According to r2SCAN, CsSbSe₂ [P-1] (NM calculation) has a mean atomic volume of 41.3 Å³/atom. Experiment gives CsSbSe2 (P21/c) a volume of 35.65 Å³/atom (diffraction).
At the r2SCAN+rVV10 level, In₇GdTeSe₁₉ [P1] shows a mean atomic volume of 28.9 Å³/atom.
According to r2SCAN+rVV10, Cd₄S₄HCl [P2₁/m] has a mean atomic volume of 23.7 Å³/atom.
According to r2SCAN, Sc₂LaBa₂O₆ [I4/mmm] has a mean atomic volume of 16.0 Å³/atom.
At the r2SCAN level, ZnSb2O6 [P42/mnm] shows a mean atomic volume of 11.3 Å³/atom. Measurements on ZnSb2O6 (P42/mnm) find a volume of 11.19 Å³/atom (diffraction).
At the r2SCAN+rVV10 level, B₅AsP₄ [C222₁] shows a mean atomic volume of 12.0 Å³/atom.
According to r2SCANh, MoV₇Ta₇PoO₄₀ [Cm] has a mean atomic volume of 16.2 Å³/atom.
According to r2SCAN+rVV10, MnIn14GeTe8Se16 [P1] has a mean atomic volume of 33.2 Å³/atom.
According to r2SCAN, Zn₁₂Cd₁₇Rh₂₇V₆Ge [Fmm2] has a mean atomic volume of 15.3 Å³/atom.
At the r2SCAN level, Hf₂GeTe₂ [R-3m] shows a mean atomic volume of 26.5 Å³/atom.
At the r2SCAN+rVV10 level, KLiO [P4/nmm] shows a mean atomic volume of 12.7 Å³/atom.
At the r2SCAN+rVV10 level, Sm₂(O₂)(SeO₃)₂·2H₂O [P2₁/c] shows a mean atomic volume of 12.5 Å³/atom.
At the r2SCAN level, TaAl₁₅Zn₆Li₂O₃₂ [R-3m] shows a mean atomic volume of 9.6 Å³/atom.
According to r2SCAN, CuGe₄Te₄ [P-43m] has a mean atomic volume of 25.3 Å³/atom.
At the r2SCAN+rVV10 level, Bi4Sc4TiSn3O24 [Cmm2] shows a mean atomic volume of 12.4 Å³/atom.
At the r2SCAN level, Cd₄HgW₂V₅Ti₂ [P4/mmm] (NM calculation) shows a mean atomic volume of 17.1 Å³/atom.
At the r2SCAN level, BaTiW29Al4Ge2B32 [P2/m] shows a mean atomic volume of 11.3 Å³/atom.
At the r2SCANh level, GeSi₁₁C₁₂ [P31m] shows a mean atomic volume of 10.4 Å³/atom.
At the r2SCAN+rVV10 level, SiSe [Cmcm] shows a mean atomic volume of 24.6 Å³/atom.
At the r2SCAN+rVV10 level, MgRbCl₃ [Pm-3m] shows a mean atomic volume of 24.5 Å³/atom. As measured, MgRbCl3 (P63/mmc) has a volume of 25.54 Å³/atom (diffraction).
According to r2SCAN+rVV10, Cs4IrSn8Sb [I4mm] has a mean atomic volume of 43.6 Å³/atom.
According to r2SCAN+rVV10, Ni₈La₁₁Sb₁₁ [C2] has a mean atomic volume of 25.7 Å³/atom.
According to r2SCAN+D4, 4Hb-TaSe2 [P63/mmc] has a mean atomic volume of 22.4 Å³/atom. In the lab, it shows a volume of 21.67 Å³/atom (diffraction).
According to r2SCAN, Na2Li2ZnTeO6 [Fddd] has a mean atomic volume of 10.9 Å³/atom.